KF in Pm-3m, (110) surface, 11.2 Å film; HSE06; ⟨d_NN⟩: 2.762 Å; film thickness measured between the outermost atomic centers: 9.082 Å; minimum distance between any two atoms: 2.748 Å
PtPd5Ag4 in P4/mmm; r2SCAN (remark: doubtful); D(E) averaged from about 0.2 eV below to about 0.2 eV above E_F: 0.724 states/eV per atom
CdS in P4_2/mnm, no. 136; PET-MAD-S 1.6 (machine-learned potential); volume per atom: 26.5 Å^3/atom [experiment: CdS (F-43m): volume 24.81 Å³/atom (diffraction)]
In2Ga2N3As (11-20) in R3m, no. 160, film 8.9 angstroms in thickness; r2SCAN+D3(BJ)-ATM; E_vac − E_VBM: 4.84 eV
IrSb in P63/mmc; r2SCAN; D(E) averaged from about 0.4 eV below to about 0.4 eV above E_F: 0.458 states/eV per atom
NpAsSe in P4/nmm, no. 129, neutral As vacancy defect, 24-atom host supercell; SOGGA; D(E) averaged from about 0.4 eV below to about 0.4 eV above E_F: 1.993 states/eV per atom; spin polarization near E_F: 90.28 %; largest atomic spin magnetic moment: 3.649 μ_B
chalcopyrite-type ZnSnSb2, vanadium atom occupying a Sn lattice site, sublattice concentration 1/8; r2SCAN (remark: doubtful: the k-mesh, or the interpolation on it, may be too coarse); lattice parameter a: 6.316 Å; lattice parameter c: 12.52 Å
ZrSnS4 in Pmn21, sheet, 1 layer; HSE06; electron affinity (EA): 6.10 eV